First-principles data

In the lab, unstrained WSe2 (2H, P63/mmc) shows a smallest direct gap of 1.73 eV. At the HSE12 level, 2H-tungsten diselenide (strained +5.4% in shear between [11-20] and [0001]) shows a calculated smallest direct gap of 2.087 eV.
Measurements on AlN (F-43m) find a smallest direct gap of 5.93 eV (film, spectroscopic ellipsometry). At the r2SCANh level, AlN (Fm-3m) (at 15 GPa) shows a calculated smallest direct gap of 8.164 eV.
According to r2SCAN, SnSiO4 (Cmmm, orthorhombic) (+2% isotropic strain within the (010) plane) has a calculated smallest direct gap of 2.474 eV.
At the vdW-DF3-opt1 level, ScAg2CsP2O8 (P-3m1, trigonal) shows a calculated smallest direct gap of 2.473 eV.